First-principles data

wurtzite InP in P63mc, at 1.5 GPa
functional: DFT-PBE
calculated energy gap: 0.63 eV
experimental value: InP (P63mc): band gap = 1.42 eV (nanostructure, 300 K, photoluminescence)

FeCoNi$_{2}$ intermetallic in Cmmm, on the lattice of FeCoPt2
functional: DFT-PBE
average distance from each atom to its closest neighbor: 2.681 Å
average of the 12 shortest interatomic distances from the Ni site: 2.691 Å

BaMnO$_{3}$ (barium manganese oxide) in P6$_{3}$mc, spins alternating (0001) planes
functional: DFT-PBEsol
magnetic moment per atom: 0.00 μ_B/atom

wurtzite GaSb
functional: MACE-MPA-0 (machine-learned potential)
cell volume per atom: 29.7 A^3/atom

ordered MgS$_{0.5}$Se$_{0.5}$ in R3m
functional: DFT (LDA)
calculated energy gap: 2.67 eV

ordered W$_{0.25}$Mo$_{0.75}$Te$_{2}$ in Imm2, -1.5% biaxial strain in the (010) plane
functional: DFT (LDA)
direction-averaged hole mass m$_{h}$ (harmonic mean): 0.684 m₀

m-HfO$_{2}$
functional: HSE06@PBE
calculated energy gap: 5.89 eV
experimental value: band gap = 5.8 eV (monoclinic)

hcp Sc in P6$_{3}$/mmc, +0.75% biaxial strain in the (10-10) plane
functional: DFT (r2SCAN)
remark: without LO-TO splitting
ω$_{max}$(Γ): 230 1/cm
experimental value: unstrained Sc (P63/mmc): highest zone-centre phonon = 230.5 cm⁻¹ (inelastic neutron scattering)

ordered In$_{0.5}$Al$_{0.5}$N in P3m1, +1% biaxial strain in the (0001) plane, other dimensions held
functional: RPBE+D3
conduction-band effective mass: 0.15 m₀

ordered W$_{0.5}$Mo$_{0.5}$O$_{3}$ in Pmc2$_{1}$
functional: rVV10
remark: without LO-TO splitting
ω$_{max}$(Γ): 1012 1/cm

SnPtS$_{4}$ (tin platinum sulfide) in C2/m, +3% biaxial strain in the (001) plane
functional: PBE+D3(BJ)
remark: doubtful
static dielectric constant κ: 14.7

ScInAl$_{2}$N$_{4}$ (scandium indium aluminum nitride) in Pm
functional: DFT-PBE
average of the 4 shortest interatomic distances from the In site: 2.165 Å